Computed values

Compound	Space group	System	experimental value	Method	Remark	Ionization potential [eV]
GeSiO4	C222_1, No. 20	(110) facet, 5.0 Å thick layer	-	revTPSS	-	8.49
HfZrS3Te	Cm, No. 8	atomically thin sheet, 3 ML	-	r2SCAN+D3(BJ)	doubtful: the smearing may have much effect on the result	5.16
cubic AlP	-	(110) facet, 13.6 Å thick layer	-	PW91	-	5.78
beta-Ga2O3	C2/m, No. 12	(001) facet, 22.3 Å thick layer	-	rev-vdW-DF2	-	7.01
Cd2ZnTe3	P3m1, No. 156	(11-20) facet, 9.0 Å thick layer	-	PW91	-	5.27
In2BrI	Amm2	(010) surface, 9.3 Å film	-	HSE06	-	5.19
Sn2Ge2SSe3	Pm	sheet, 1 layer	-	LDA	doubtful	5.07
Sb2Se2Te	R3m, No. 160	atomically thin sheet, number of layers: 1	-	PBE	doubtful	4.74
hexagonal La2O3	P-3m1, No. 164	(11-20) facet, 5.9 Å thick layer	-	HSE06@PBE	-	4.79
Ga3Al2Sb5	Imm2	(100) surface, 8.7 Å film	-	r2SCAN	-	4.86
hexagonal Na3Bi	P6_3/mmc, No. 194	(0001) facet, 4.8 Å thick layer	-	PBE	-	2.75
MnSb2F12	-	point defect Sn_{Sb} in a sheet, Sn doping level: 16.7%	-	PBEsol	doubtful	8.35
Ga2AsN	Cm	(010) surface, 10.7 Å film	-	PBEsol	-	5.32
monoclinic ZrO2	-	(001) facet, 7.8 Å thick layer	-	PBE	-	6.86
ilmenite NaSbO3	-	(11-20) facet, 10.7 Å thick layer	-	rSCAN	-	7.40
Mg5ZnO6	Cmmm	(010) surface, 19.0 Å film	-	r2SCAN	-	4.42
GeBiSbTe4	-	atomically thin sheet	-	PBEsol	doubtful	5.10
Li4PH	I41/a	(001) surface, 9.0 Å film	-	MS2	-	3.46
Cu2O	Pn-3m, No. 224	(111) facet, 12.4 Å thick layer	ionisation energy 5.78 eV ((111) face, 90 K, 6 eV laser photoemission)	HSE03	-	5.52
BiSbTe3	P2_1/m, No. 11	atomically thin sheet, number of layers: 1	-	PBE+D3(BJ)	-	5.11
TlI	Cmcm	sheet, 3 layers	TlI (Cmcm): ionisation energy 5.6 eV (photoelectric emission)	rev-vdW-DF2	-	5.25
In3GaN4	Cm, No. 8	(010) facet, 6.9 Å thick layer	-	PBEsol+D3(BJ)	-	5.37
Sb2SeSTe	P2/m	sheet, 3 layers	-	LDA	-	5.31
Hf3TiS8	P2/m	sheet, 1 layer	-	r2SCAN+D3(BJ)	-	6.56